- rock-salt scandium antimonide: DFT (PBEsol) volume 24.4 A^3/atom [measured: volume 25.05 Å³/atom (diffraction)]
- trigonal Ag3PdGaO4 (P-3m1): DFT (r2SCAN) volume 13.2 A^3/atom
- monoclinic Cu4MgO5 (C2/c): r2SCANh volume 9.8 A^3/atom
- monoclinic NiZrN2 (C2/m): DFT (r2SCAN) volume 11.0 A^3/atom
- Ba2CuO3 (Immm): hybrid DFT (HSE06) volume 17.0 A^3/atom
- monoclinic Ge3Se4 (C2/m): r2SCAN+rVV10 volume 26.7 A^3/atom
- orthorhombic Ga4O5 (Pnma): DFT (r2SCAN) volume 12.0 A^3/atom
- orthorhombic indium vanadate (Pbcn): DFT (r2SCAN) volume 11.3 A^3/atom [measured: InVO4 (Cmcm): volume 13.53 Å³/atom (diffraction)]
- monoclinic RuRhInSb4 (P2_1/c): r2SCAN+rVV10 volume 22.7 A^3/atom
- monoclinic MgZrSnO4 (P2_1/c): r2SCAN+rVV10 volume 13.5 A^3/atom
- trigonal Zr4VMn6Si (P-3m1): DFT (r2SCAN) volume 16.6 A^3/atom
- triclinic trivanadium heptoxide (P1): DFT (r2SCAN) volume 11.2 A^3/atom
- trigonal MnInGaAlO6 (P3m1): DFT (r2SCAN) volume 10.5 A^3/atom
- FeGa2Ge (Cmcm): DFT (r2SCAN) volume 15.3 A^3/atom
- Fe3Ga4Al3 (Im-3m): DFT (r2SCAN) volume 15.4 A^3/atom
- Fe6ScGa2Ir3O18 (P-31m): DFT (r2SCAN) volume 10.8 A^3/atom
- W2PoO8 (Fd-3m): DFT (r2SCAN) volume 29.0 A^3/atom
- Li3FeN2 (I-42d): hybrid DFT (HSE06) volume 9.1 A^3/atom
- tetragonal Sr2TaP2 (P4_2/mnm): DFT (r2SCAN) volume 27.0 A^3/atom
- trigonal In5AlO4 (P-3m1): DFT (r2SCAN) volume 16.5 A^3/atom
- monoclinic LaAlTcO5 (C2/c): DFT (r2SCAN) volume 12.8 A^3/atom
- hexagonal YAl3N4 (P6_3mc): DFT (r2SCAN) volume 12.1 A^3/atom
- monoclinic AgAsSe3 (C2/m): r2SCAN+rVV10 volume 24.1 A^3/atom
- monoclinic Ti3AlP4 (P2/m): r2SCAN+rVV10 volume 16.6 A^3/atom
- monoclinic Tc5RuSb (P2_1/m): DFT (r2SCAN) volume 14.9 A^3/atom
- SrLa2MnO6 (P21/m): r2SCAN+U volume 13.6 A^3/atom
- HgMn4Te4 (I4/mmm): r2SCAN+rVV10 volume 29.0 A^3/atom
- tetragonal MgIn2SiN4 (P4_2/nnm): DFT (r2SCAN) volume 13.2 A^3/atom
- triclinic ZrWTe4 (P-1): r2SCAN+rVV10 volume 28.4 A^3/atom
- BaSr5As3 (P-1): DFT (r2SCAN) volume 34.7 A^3/atom
- orthorhombic Zr2MoMn2Fe (Cmcm): DFT (r2SCAN) volume 16.3 A^3/atom
- cubic Cr3Ga (Pm-3n): DFT (PBEsol) volume 11.7 A^3/atom [measured: volume 12.58 Å³/atom (diffraction)]